DFT results

r2SCAN meta-GGA gives Ti10Sn3Sb3 (P-62m) a maximum atomic magnetic moment μ_max of 0.43 μB, a magnetisation μ_0M of 0.09 T, an absolute spin polarisation at the Fermi level of 1 % and a lowest energy among non-FM spin configurations, referenced to FM of 11 meV per magnetic atom. r2SCAN meta-GGA gives Ta2Mn3Si (P6_3/mmc) a maximum atomic magnetic moment μ_max of 2.00 μB, a magnetisation μ_0M of 0.00 T, an absolute spin polarisation at the Fermi level of 0.00 % and a lowest energy among non-FM spin configurations, referenced to FM of -19 meV per magnetic atom. r²SCAN+U gives SrFeSbO5 (Pbam) a maximum atomic magnetic moment μ_max of 3.91 μB, a magnetisation μ_0M of 0.00 T and a lowest energy among non-FM spin configurations, referenced to FM of -5 meV per magnetic atom. r²SCAN+U gives CuVF6 (P-1) a maximum atomic magnetic moment μ_max of 0.81 μB, a magnetisation μ_0M of 0.00 T and a lowest energy among non-FM spin configurations, referenced to FM of -16 meV per magnetic atom. r2SCAN meta-GGA gives YMn2B6 (Immm) a maximum atomic magnetic moment μ_max of 1.96 μB, a magnetisation μ_0M of 0.00 T, an absolute spin polarisation at the Fermi level of 0.00 % and a lowest energy among non-FM spin configurations, referenced to FM of -134 meV per magnetic atom. r2SCAN meta-GGA predicts that SrGd2O4 (Pnma) has a maximum atomic magnetic moment μ_max of 6.85 μB, a magnetisation μ_0M of 0.00 T and a lowest energy among non-FM spin configurations, referenced to FM of -4 meV per magnetic atom. As measured, SrGd2O4 (Pnma) has an ordered moment of 6.8 μB (for Gd, 1.6 K, powder neutron diffraction). r2SCAN meta-GGA gives A15 Ti3Hg (Pm-3n) a maximum atomic magnetic moment μ_max of 0.38 μB, a magnetisation μ_0M of 0.00 T, an absolute spin polarisation at the Fermi level of 0.00 % and a lowest energy among non-FM spin configurations, referenced to FM of -5 meV per magnetic atom. r2SCAN meta-GGA gives In2Ru2O7 (Fd-3m) (remark: the magnetic order is undecided) a maximum atomic magnetic moment μ_max of 1.17 μB and a magnetisation μ_0M of 0.00 T.